Simulation summary

| Formula | Symmetry | System | Functional | Remark | Result | experimental value |
|---|---|---|---|---|---|---|
| PrPd2Al3 | P6/mmm | (11-21) surface | r2SCAN meta-GGA | - | specific surface energy 1.51 J m⁻² | - |
| rhombohedral NbIn$_2$HgF$_6$ | R$\bar{3}$, #148 | - | r²SCAN+rVV10, from the optical spectrum | - | Drude plasma frequency 3.55 eV | - |
| USnTe | P4/nmm | - | r²SCAN+rVV10 | - | formation energy -0.75 eV/atom | - |
| rhombohedral MoO$_3$ | R$\bar{3}$c, #167 | - | r2SCAN meta-GGA | - | V/N 12.8 Å³/atom | MoO3 (Pnma): volume 12.69 Å³/atom (diffraction) |
| Zr4TlC3 | R-3m | - | DFT (PBEsol) | - | electrical resistivity of a square nanowire 8 nm wide at 300 K 36.1 μΩ·cm | - |
| trigonal In$_2$HgS$_2$ | P$\bar{3}$m1, #164 | - | r²SCAN+rVV10 | - | V/N 27.6 Å³/atom | - |
| trigonal CdSrSe$_2$ | P3m1, #156 | - | r2SCAN meta-GGA | - | V/N 30.6 Å³/atom | - |
| Sr4Ga(CN2)N3 | P21/c | - | r2SCAN meta-GGA | - | formation energy -0.88 eV/atom | - |
| NaIrS2 | R-3m | - | r2SCAN meta-GGA | - | V/N 17.8 Å³/atom | - |
| orthorhombic TaSeBr$_2$ | Cmcm, #63 | - | rev-vdW-DF2 | - | calculated bandgap 0.00 eV | - |
| tetragonal ordered In$_{0.25}$Al$_{0.75}$Sb | I$\bar{4}$2m, #121 | - | HSE06 hybrid DFT | - | calculated bandgap 1.63 eV | - |
| triclinic BaP$_2$O$_6$ | P1, #1 | - | DD-RSH-CAM with spin-orbit coupling | - | calculated bandgap 10.02 eV | - |
| tetragonal IrThSi | P4/nmm, #129 | - | r2SCAN meta-GGA | - | density ρ 12.32 g/cm³; energy above the convex hull of competing phases 156 meV per atom; cohesive energy of the solid 6.86 eV/atom; Fermi-level density of states 0.40 per eV per atom | - |
| cubic ZnNi$_2$Sc | Fm$\bar{3}$m, #225 | - | r2SCAN meta-GGA | - | width of the photon-energy range with indefinite permittivity 0.00 eV; CIE 1976 a,b chroma 4; perceptual lightness L* 75; a* (CIE 1976 L*a*b*) 4; b* (yellowness/blueness) -1; minimum plasma energy over polarizations 6.16 eV | - |
| tetragonal CuAgCs$_2$I$_4$ | P$\bar{4}$m2, #115 | - | r²SCAN, of the electrons alone | - | birefringence Δn 0.055; refractive index 2.008 | - |
| rhombohedral BiBr$_3$ | R$\bar{3}$c, #167 | - | r²SCAN+rVV10 | - | formation energy -0.79 eV/atom | BiBr3 (P21/c): formation enthalpy -276 kJ/mol (298 K) |
| PdSeS | P212121 | - | r²SCAN+rVV10 | without LO-TO splitting | top zone-centre optical mode 382 cm^-1 | - |
| monoclinic Bi$_2$Pb$_4$O$_7$ | C2/m, #12 | - | r²SCAN+rVV10 | - | V/N 18.7 Å³/atom | - |
| rhombohedral KICl$_2$ | R$\bar{3}$m, #166 | - | an independent-particle absorption spectrum (r²SCAN, shifted to HSE06's gap) | by direct transitions alone, 0.52 eV above the indirect gap | photon energy at which the absorption coefficient reaches 1 μm⁻¹ 3.66 eV | - |
| Ba3In2P4 | C2/c | - | r²SCAN+rVV10 | - | density ρ 4.72 g/cm³; energy above the convex hull of competing phases -24 meV per atom; cohesive energy of the solid 3.93 eV/atom | - |
| rhombohedral Hg$_2$Au$_5$MgPr$_2$ | R$\bar{3}$m, #166 | - | PBEsol, quasi-harmonic to first order | - | direction-averaged linear CTE at 300 K from PBEsol 18.6 ×10⁻⁶ K⁻¹; GGA-PBEsol mean Grüneisen coefficient at 300 K 2.71; thermal pressure coefficient αK_T at 300 K (PBEsol) 5.16 MPa/K | - |
| orthorhombic OsThC$_2$ | Amm2, #38 | - | HSE06, intrinsic part, bands filled at 300 K | - | intrinsic spin Hall conductivity calculated with HSE06 146 ħ/e S/cm; σ$_{SH}$ (HSE06, spin ∥ spin current) 96 ħ/e S/cm | - |
| monoclinic AuAgCl$_4$ | C2/c, #15 | - | r2SCAN meta-GGA | - | largest principal effective mass of holes 3.81 m₀; splitting between the top two valence bands at the VBM 0.22 eV; minimum energy separation to the next conduction band for states near the CBM 0.25 eV; minimum splitting between the top two valence bands near the VBM 0.12 eV; limited electron density-of-states effective mass (r2SCAN) 1.19 m₀ | - |
| Heusler GaPd$_2$Sc | - | - | r2SCAN meta-GGA | - | √⟨v_F²⟩ 6.86 10⁵ m/s | - |
| tetragonal Ba$_2$KH$_2$I$_3$ | I4/mmm, #139 | - | r2SCAN meta-GGA | - | formation energy -1.48 eV/atom | - |
| monoclinic Sn$_2$AcRbO$_6$ | Cm, #8 | - | r2SCAN meta-GGA | - | formation energy -2.31 eV/atom | - |
| TiOBr2 | Imm2 | - | r²SCAN+D4 | - | net magnetization 0.00 Bohr magnetons per atom | - |
| GaSnO(BO3) | Pbcn | - | r²SCAN+rVV10 | - | density ρ 5.37 g/cm³; energy above the convex hull of competing phases 187 meV per atom; cohesive energy of the solid 5.41 eV/atom | - |
| orthorhombic LaO$_2$H | Pmn2$_1$, #31 | - | optB86b-vdW | - | density ρ 5.45 g/cm³ | LaO2H (monoclinic, P21/m): density 5360 kg/m³ |
| tetragonal InZn$_2$AgSe$_4$ | I$\bar{4}$, #82 | - | HSE06 hybrid DFT | - | calculated bandgap 1.40 eV | - |
| tetragonal Rh$_2$SrSb$_2$ | I4/mmm, #139 | - | r2SCAN meta-GGA | - | V/N 22.9 Å³/atom | - |
| trigonal Rb$_2$CaMgB$_2$O$_6$ | P$\bar{3}$m1, #164 | - | r²SCAN, on the structure from HSE06 | - | optical relative permittivity at the r²SCAN level 2.88 | - |